La₁₃Sm₃Mg₄Cu₄ [R3m]
functional: PBEsol
volume: 29.3 Å³/atom

CaZnOS [R3m]
functional: r2SCANh
volume: 17.7 Å³/atom

TlMoCl₄ [C2/m]
functional: r2SCAN+rVV10
volume: 24.6 Å³/atom

BaCoS₂ [I4̄2d]
functional: r²SCAN
volume: 23.8 Å³/atom
observed: BaCoS2 (Cmme): volume 23.35 Å³/atom (diffraction)

Nb₂O₃ [R3̄]
functional: r²SCAN
volume: 13.7 Å³/atom

CuFe2F8 [C2/m]
functional: r2SCAN+U
volume: 12.9 Å³/atom

NaCrBr₃ [Pnma]
functional: r2SCAN+rVV10
volume: 25.0 Å³/atom

Cr₂PaWO₈ [P2]
functional: r²SCAN
volume: 11.4 Å³/atom

Sr2EuBiO3 [C2]
functional: r2SCAN+rVV10
volume: 27.7 Å³/atom

OsP₄ [C222₁]
functional: r²SCAN
volume: 15.6 Å³/atom

TlSe-type TlInS2 [I4/mcm]
functional: HSE06
volume: 26.5 Å³/atom
observed: TlInS2 (P63/mmc): volume 23.63 Å³/atom (diffraction)

PbFCl-type CaClF
functional: r²SCAN
volume: 17.1 Å³/atom
observed: volume 17.23 Å³/atom (diffraction)

CNCl [Pmmn]
functional: revPBE+D3
volume: 20.6 Å³/atom
observed: volume 21.63 Å³/atom (diffraction)

U₃Mn₂FeGe₃ [Imm2]
functional: r²SCAN
volume: 19.6 Å³/atom

PaCoGe [F4̄3m]
functional: r²SCAN
volume: 19.0 Å³/atom

CrTe2 [Fd-3m]
functional: r²SCAN
volume: 27.4 Å³/atom

U₄CPO₂ [C2/m]
functional: r²SCAN
volume: 16.7 Å³/atom

NaH₂P₃O₆F₆ [C2/c]
functional: r2SCAN+rVV10
volume: 14.6 Å³/atom

RbRhSnBr₆ [R3]
functional: vdW-DF-cx
volume: 29.5 Å³/atom

Ge(SeO₃)₂ [P2₁/c]
functional: PBE
volume: 14.9 Å³/atom

cubic Laves phase NbCo₂
functional: PBE
volume: 12.7 Å³/atom
observed: volume 12.95 Å³/atom (diffraction)

NiPd₃Al₄ [Im3̄m]
functional: PBE
volume: 14.0 Å³/atom

PuPt₃ [Pm3̄m]
functional: r²SCAN
volume: 17.7 Å³/atom
observed: volume 17.29 Å³/atom (diffraction)

cubic perovskite RbZnF3 [Pm-3m]
functional: PBE
volume: 14.7 Å³/atom
observed: RbZnF3 (P63/mmc): volume 14.50 Å³/atom (diffraction)